Simulation summary

compound & space group & case & theory & remark & result & measured \\
\hline
B$_{2}$PSb & R3m & +1% biaxial strain in the (0001) plane & DFT-PBEsol & - & G$_{H}$ 106.4 GPa; Hill-averaged Young's modulus 246.5 GPa; c$_{11}$ 262.4 GPa; c$_{12}$ 47.20 GPa; c$_{13}$ 38.48 GPa & - \\
zinc blende Sn$_{0.5}$Si$_{0.5}$ & - & - & DFT-PBEsol & - & isotropic aggregate V$_{S}$ 2.910 km/s; θ$_{D}$ from elastic constants 320.4 K & - \\
intermetallic MoRu$_{2}$Al & Fm-3m & - & DFT (r2SCAN) & - & c$_{44}$ 121.1 GPa; unscreened plasma energy averaged over polarisation directions 3.877 eV; (ρλ)_avg over directions 10.69 10⁻¹⁶ Ω m²; Poisson's ratio (Hill) 0.334; v$_{L}$ (polycrystal) 6.392 km/s; isotropic aggregate V$_{S}$ 3.191 km/s & - \\
CuAu-ordered Ga$_{0.5}$Al$_{0.5}$N & - & - & PBE0@PBE & - & computed electronic band gap 4.83 eV & - \\
zinc selenide & P6$_{3}$/mmc & - & WC & doubtful: it includes the strain energy of another functional's geometry & energy relative to wurtzite 267.4 meV/atom & - \\
Ba$_{2}$O$_{6}$TeZn & Fm-3m & - & DFT-PBEsol & without LO-TO splitting & highest phonon wavenumber at q = 0 (without LO–TO splitting) 686 cm⁻¹ & - \\
calcium copper antimonide CaCu$_{2}$Sb$_{2}$ & P-3m1 & - & DFT (r2SCAN) & - & ρ × λ parallel to the c axis 20.16 10⁻¹⁶ Ω m² & - \\
L12 scandium trialuminide & - & - & PW91 & doubtful & average v$_{F}$ 7.265 10⁵ m/s & - \\
ordered Cd$_{0.25}$Hg$_{0.75}$S & P-43m & - & DFT-PBE & - & average volume per atom 27.1 A^3/atom & - \\
AlAs$_{2}$Ga$_{2}$N & I-4m2 & - & PET-OMAD-S+D3(BJ) (machine-learned potential) & without LO-TO splitting & highest phonon wavenumber at q = 0 (without LO–TO splitting) 465 cm⁻¹ & - \\
fcc calcium & - & +1% biaxial strain in the (111) plane & PET-OMat-S (machine-learned potential) & - & average volume per atom 42.7 A^3/atom & unstrained Ca (Fm-3m): volume 43.63 Å³/atom (299 K, diffraction) \\
OsSe2 & P42/mnm & - & PW91 & - & average volume per atom 20.9 A^3/atom & OsSe2 (Pa-3): volume 17.52 Å³/atom (diffraction) \\